Task: estimate the r²SCAN result for AsGd2O8V in I-4m2 (remark: without LO-TO splitting).
Answer: highest optical phonon frequency at Γ 902 cm^-1

Q: What does r2SCAN+U give for Co4O9Ta2 in P-3c1 (remark: without LO-TO splitting)?
A: The highest optical phonon frequency at Γ is 798 cm^-1.
Measurements on it find a highest zone-centre phonon of 799 cm⁻¹ (polycrystal, 295 K, Raman).

Q: What does r²SCAN give for LiSi2N3 in Cmc21 (remark: without LO-TO splitting)?
A: The highest optical phonon frequency at Γ is 1080 cm^-1.

Task: estimate the r2SCAN+U result for K3U2ZrO9 in P3m1 (remark: without LO-TO splitting).
Answer: highest optical phonon frequency at Γ 824 cm^-1

Q: What does r2SCAN+rVV10 give for CaSeO4·2H2O in C2/c (remark: without LO-TO splitting)?
A: The highest optical phonon frequency at Γ is 3576 cm^-1.

Task: estimate the r²SCAN result for O12Sc4Ti3 in P-1 (remark: without LO-TO splitting).
Answer: highest optical phonon frequency at Γ 781 cm^-1

Q: What does r²SCAN give for B2LaRh3 in P6/mmm (remark: without LO-TO splitting)?
A: The highest optical phonon frequency at Γ is 549 cm^-1.

Q: What does r2SCAN+rVV10 give for BaS5Si2 in Fd-3m (remark: has imaginary modes; without LO-TO splitting)?
A: The highest optical phonon frequency at Γ is 617 cm^-1.